Calculated properties

compound  space group  case  method  V/N [Å³ per atom]  measured
SnSi₂  Imma  at 2 GPa  r2SCAN  23.7  -
ZnCuIrSr  R3m  -1.5% uniaxial strain along [1-100]  PBEsol  20.6  -
BaSeSO₆  R3  +1.6% biaxial strain in the (0001) plane  PET-OMAD-S+D3(BJ) (machine-learned potential)  22.8  -
GaP  I4mm  -  HISS  17.7  GaP (F-43m): volume 20.24 Å³/atom (diffraction)
Zn₅MgSr  I-4m2  -  r2SCAN  18.4  -
tetragonal scheelite VBiO₄  -  +3% biaxial strain in the (110) plane  r2SCAN  13.2  unstrained VBiO4 (Pbcn): volume 13.51 Å³/atom (diffraction)
Ba2MgS2I2  I4/mmm  -  PET-OMat-S+D3(BJ) (machine-learned potential)  31.2  -
YCaNaF₆  P3  -  WC  12.0  -
Pb2Ge2STe3  R3m  +2.4% biaxial strain in the (0001) plane  PET-OMat-S (machine-learned potential)  30.6  -
hexagonal Pd₂Si  -  -  PBEsol  13.9  volume 13.94 Å³/atom (diffraction)
CdPSeS₂  C2/m  -  HSE06+D3  23.9  -
CoTa  Cmcm  -  BEEF-vdW  14.4  -
TlAgGeSe₄  I-4  -  PBEsol  25.7  -
α-Ti  P6₃/mmc  -  SevenNet-l3i5 (machine-learned potential)  17.4  volume 17.66 Å³/atom (diffraction)
GaCu₂Zr  Fm-3m  -  r2SCAN  14.8  -
Pt₂Ir₂Pb₄C₃N  Fmmm  -  SG4  18.4  -